Computed values

tetragonal Cu2NbO3 (P4/nmm) was studied in r²SCAN, where its computed band gap equals 0.00 eV.

Within r²SCAN+rVV10, tetragonal Li2CdSiTe4 (I-4) is found to have a computed band gap of 2.00 eV.

Within HSE06+D3, tetragonal Zn3Fe2Al4Te12 (I-42m) is found to have a computed band gap of 1.18 eV.

orthorhombic Cu2ZnO2 (P212121) was studied in HSE06, where its computed band gap equals 2.13 eV.

Within HSE06, orthorhombic TiTa3WB5O20 (Imm2) is found to have a computed band gap of 3.86 eV.

Within r²SCAN+U+rVV10, tetragonal BiTi2O5 (P4/mmm) is found to have a computed band gap of 0.00 eV.

orthorhombic MgSc2S4 (Cmc21) was studied in HSE06, where its computed band gap equals 1.82 eV. In the lab, MgSc2S4 (Fd-3m) shows a band gap of 3.0 eV (powder, 300 K, optical).

Within r²SCAN, trigonal Ti2Mn2FeSb (P-3m1) is found to have a computed band gap of 0.00 eV.

Within HSE06, triclinic Hf9Zr5Ge2O32 (P1) is found to have a computed band gap of 5.29 eV.

NaLi3Hg2O4 (C222) was studied in r²SCAN, where its computed band gap equals 2.99 eV.

Within r²SCAN, tetragonal CrTiO4 (I41md) is found to have a computed band gap of 0.00 eV.

Ba2Hg6ScCr3Os4O24 (R-3) was studied in HSE06, where its computed band gap equals 1.50 eV.

Within r²SCAN, cubic Nb5Fe3 (Im-3m) is found to have a computed band gap of 0.00 eV.

Within r²SCAN, orthorhombic LaNbSn2 (Amm2) is found to have a computed band gap of 0.00 eV.

triclinic ScHfC2N5 (P-1) was studied in HSE06+D3, where its computed band gap equals 2.76 eV.

cubic CsK6NaGe6Si2 (Pa-3) was studied in r²SCAN, where its computed band gap equals 1.96 eV.

Pt2TiSiS6 (Cmcm) was studied in r²SCAN+rVV10, where its computed band gap equals 0.00 eV.

Within GW (G₀W₀@HSE06), rhombohedral Al(N3)3 (R-3m) (start: HSE06) is found to have a computed band gap of 7.36 eV.

MgCr2S4 (Fd-3m) was studied in HSE06, where its computed band gap equals 2.40 eV.

triclinic Ca6Pt5RhF24 (P-1) was studied in HSE06, where its computed band gap equals 0.00 eV.

Within r²SCAN+rVV10, FeAuTe2 (I-42d) is found to have a computed band gap of 0.09 eV.

triclinic Cs3CoFe3O8 (P1) was studied in r²SCAN+U, where its computed band gap equals 1.64 eV.

monoclinic Y2CdTi2S7 (C2/m) was studied in PBEsol, where its computed band gap equals 0.00 eV.

Within r²SCAN, AgPtAuO2 (P2/m) is found to have a computed band gap of 0.00 eV.

Within HSE06, monoclinic Li6Ir2O7 (C2/m) is found to have a computed band gap of 2.28 eV.

chalcopyrite MgSiP2 was studied in r²SCANh, where its computed band gap equals 2.08 eV. Measurements on MgSiP2 (I-42d) find a band gap of 2.34 eV (chalcopyrite, UV-vis-NIR transmittance).

orthorhombic YInW2N6 (Pmc21) was studied in r²SCAN+rVV10, where its computed band gap equals 1.65 eV.

SrPt3Se4 (Pm-3n) was studied in r²SCAN+rVV10, where its computed band gap equals 0.00 eV.

Within r²SCAN, tetragonal Fe7Ge (I4/mmm) is found to have a computed band gap of 0.00 eV.

Within HSE06, triclinic Cs9Os4O21 (P1) is found to have a computed band gap of 2.62 eV.

Within r²SCAN, monoclinic Ca2TaTe4 (Cm) is found to have a computed band gap of 0.00 eV.

Within HSE06, Ba3P2F4 (C2221) is found to have a computed band gap of 1.13 eV.